First-principles data

According to TM, Al5 Co2 Rh1 Ru2 in P4/mmm, #123 has a ΔE_f of -0.7 eV per atom.
At the r2SCAN-L level, C1 Lu3 P1 in Cmcm, #63 (remark: doubtful: it includes the strain energy of another functional's geometry) shows a ΔE_f of -0.9 eV per atom.
According to AM05, epsilon-Ti2N in P42/mnm, #136 has a ΔE_f of -1.4 eV per atom. Experimentally, it has a formation enthalpy of -397.4 kJ/mol (handbook value quoted as experimental).
According to r2SCAN meta-GGA, In5 Lu4 Sc1 in P4/mmm, #123 has a ΔE_f of -0.5 eV per atom.
According to r2SCAN meta-GGA, Ag1 Al3 Cd4 in P4/mmm, #123 has a ΔE_f of 0.1 eV per atom.
At the r2SCAN meta-GGA level, Fe3 Pt3 V2 in Pmmm, #47 (remark: doubtful) shows a ΔE_f of -0.4 eV per atom.
At the r2SCAN meta-GGA level, Co4 Ge6 Ta1 in I-42m, #121 shows a ΔE_f of 0.0 eV per atom.
At the PET-OMat-S (machine-learned potential) level, Al2 Ni1 Rh2 Ru3 in P4/mmm, #123 shows a ΔE_f of -0.2 eV per atom.
At the r2SCAN meta-GGA level, TaMoN2 in P-6m2 shows a ΔE_f of -0.8 eV per atom.
At the BEEF-vdW level, Ag2 Bi1 In4 S4 Sb1 in C222, #21 shows a ΔE_f of -0.2 eV per atom.
At the WC level, Nb5 Ru1 in P4/mmm, #123 (remark: doubtful: it includes the strain energy of another functional's geometry) shows a ΔE_f of -0.1 eV per atom.
According to DFT (PBEsol), K2ScRuO6 in Fm-3m has a ΔE_f of -1.9 eV per atom.
At the DFT (PBEsol) level, Cd1 Cu7 S5 Se3 in P3m1, #156 shows a ΔE_f of -0.2 eV per atom.
According to HSE06 hybrid DFT, SrGeBr6 in Fm-3m has a ΔE_f of -1.0 eV per atom.
At the r2SCAN meta-GGA level, Na2SrO2 in P-3m1 shows a ΔE_f of -2.0 eV per atom.
At the DFT-LDA level, ZrPt6Al in P4/mmm (remark: doubtful: it includes the strain energy of another functional's geometry) shows a ΔE_f of -0.9 eV per atom.
At the r2SCAN meta-GGA level, Ba7 Bi3 N2 in I4/mmm, #139 shows a ΔE_f of -1.0 eV per atom.
At the HSE06 hybrid DFT level, ordered PbSe0.4S0.4Te0.2 in Immm, #71 shows a ΔE_f of -0.5 eV per atom.
According to HSE06 hybrid DFT, Ag1 Bi1 In2 in R3m, #160 (remark: doubtful: it includes the strain energy of another functional's geometry) has a ΔE_f of 0.1 eV per atom.
According to DFT-LDA, Ga5 Ir1 Zr1 in P4/mmm, #123 (remark: doubtful: it includes the strain energy of another functional's geometry) has a ΔE_f of -0.5 eV per atom.
According to DFT (PBEsol), La2SnO in P4/nmm has a ΔE_f of -1.9 eV per atom.
According to SCAN, W2RuCo2Si4 in P3m1 (remark: doubtful: it includes the strain energy of another functional's geometry) has a ΔE_f of -0.2 eV per atom.
According to r2SCAN+D3(BJ), C17 Fe5 O16 Pd1 in P-1, #2 has a ΔE_f of -0.6 eV per atom.
At the DFT-LDA level, Cl3 Cs1 Ta1 in P63/mmc, #194 (remark: doubtful: it includes the strain energy of another functional's geometry) shows a ΔE_f of -1.5 eV per atom.
According to HSE06 hybrid DFT, Hf3 Sn2 in P4/mbm, #127 has a ΔE_f of -0.4 eV per atom.
At the r2SCAN meta-GGA level, Au1 F6 P1 in C2/c, #15 (remark: doubtful: it relaxed to a cell whose proportions differ from the given one's by over 8%) shows a ΔE_f of -2.1 eV per atom.
According to TM, Ba1 Cu2 Si1 in P63/mmc, #194 (remark: doubtful: it includes the strain energy of another functional's geometry) has a ΔE_f of -0.3 eV per atom.
According to DFT-LDA, Br1 Ni1 O1 in Pmmn, #59 (remark: doubtful: it includes the strain energy of another functional's geometry) has a ΔE_f of -0.8 eV per atom.
According to LAK, C1 Hf4 N1 in Cmmm, #65 (remark: doubtful: it includes the strain energy of another functional's geometry) has a ΔE_f of -1.0 eV per atom.
According to DFT (PBEsol), Pd3 Si4 in C2/m, #12 has a ΔE_f of -0.4 eV per atom.
At the DFT-LDA level, Ta2WZrSe8 in P-6m2 (remark: doubtful: it includes the strain energy of another functional's geometry) shows a ΔE_f of -0.8 eV per atom.
At the HSE06 hybrid DFT level, Y3Co3In in Cmcm (remark: doubtful: it relaxed to a cell whose proportions differ from the given one's by over 8%) shows a ΔE_f of -0.3 eV per atom.